First-principles data

Q: What does HSE06 give for CaV3O(PO4)3 (P21)?
A: The calculated least direct gap is 2.37 eV.

Q: What does HSE06 give for Sr₂CaUS₆ (P2₁/c, monoclinic)?
A: The calculated least direct gap is 2.36 eV, the calculated band gap with spin-orbit coupling is 2.11 eV and the calculated least direct gap with spin-orbit coupling is 2.11 eV.

Task: estimate the HSE06 result for Cs₃Ce₃PaSe₈ (R3̄m, rhombohedral).
Answer: calculated least direct gap 1.95 eV

Q: What does HSE06 give for Sr₃SbCl₃ (Pm3̄m, cubic)?
A: The calculated least direct gap is 2.40 eV, the calculated band gap with spin-orbit coupling is 2.24 eV and the calculated least direct gap with spin-orbit coupling is 2.24 eV.

Q: What does HSE06 give for C₁₄H₁₆F₂N₂O₃ (P1̄, triclinic)?
A: The calculated least direct gap is 4.50 eV and the calculated band gap with spin-orbit coupling is 4.45 eV.

Task: estimate the HSE06 result for Tl₂LaAcS₄ (P2/m, monoclinic).
Answer: calculated least direct gap 2.85 eV, calculated band gap with spin-orbit coupling 2.64 eV and calculated least direct gap with spin-orbit coupling 2.80 eV

Experimentally, LaBS3 (Pna21) has a band gap of 2.9 eV (powder, diffuse reflectance).
Task: estimate the HSE06 result for LaBS₃ (C2/m, monoclinic).
Answer: calculated least direct gap 2.85 eV and calculated band gap with spin-orbit coupling 2.85 eV

Q: What does GW (G0W0@r2SCAN) give for Ba₂(CN₂)F₂ (P3̄m1, trigonal)?
A: The calculated least direct gap is 5.97 eV, the quasiparticle weight at valence top is 0.80, the quasiparticle weight at conduction bottom is 0.87, the calculated band gap with spin-orbit coupling is 5.88 eV and the calculated least direct gap with spin-orbit coupling is 5.95 eV.